DFT results

Ag$_{2}$Zn$_{2}$AlGaTe$_{6}$ in P1 | GGA-PBEsol (remark: without LO-TO splitting) | highest phonon wavenumber at q = 0 (without LO–TO splitting) 321 cm-1
SrPdO3 in P63mc | MS1 | hole eff. mass (directional harmonic avg.) 2.509 m₀
zinc germanium nitride (ZnGeN$_{2}$) in R$\bar{3}$m | PET-OMat-S (machine-learned potential) | bulk modulus 193 GPa
Ti$_{2}$Pt$_{2}$S$_{3}$Se$_{5}$ in Pm | r2SCAN+D3(BJ) (remark: without LO-TO splitting) | highest phonon wavenumber at q = 0 (without LO–TO splitting) 342 cm-1
SnS2 in Fd-3m, +1.8% shear strain between [001] and [110] | GGA-PBEsol (remark: without LO-TO splitting) | highest phonon wavenumber at q = 0 (without LO–TO splitting) 318 cm-1 [experiment: unstrained SnS2 (P-3m1): highest zone-centre phonon 339 cm⁻¹ (single crystal, room-temperature far-infrared reflectivity)]
V$_{3}$WSi$_{2}$C$_{2}$ in P3m1 | MS-PBEl | mean density of states in a window of roughly ±0.2 eV centred on E$_{F}$ 0.560 states/eV per atom
Fr$_{2}$NaGaClF$_{5}$ in I4mm | GGA-PBEsol (remark: doubtful: the cell and its end members may not have kept one structure) | mixing energy relative to Fr$_{2}$NaGaF$_{6}$ and Fr$_{2}$NaGaCl$_{6}$ in the Fm$\bar{3}$m structure 44.43 meV atom⁻¹
NaBiSTe in R3m | PET-OMAD-S (machine-learned potential) | bulk modulus 31 GPa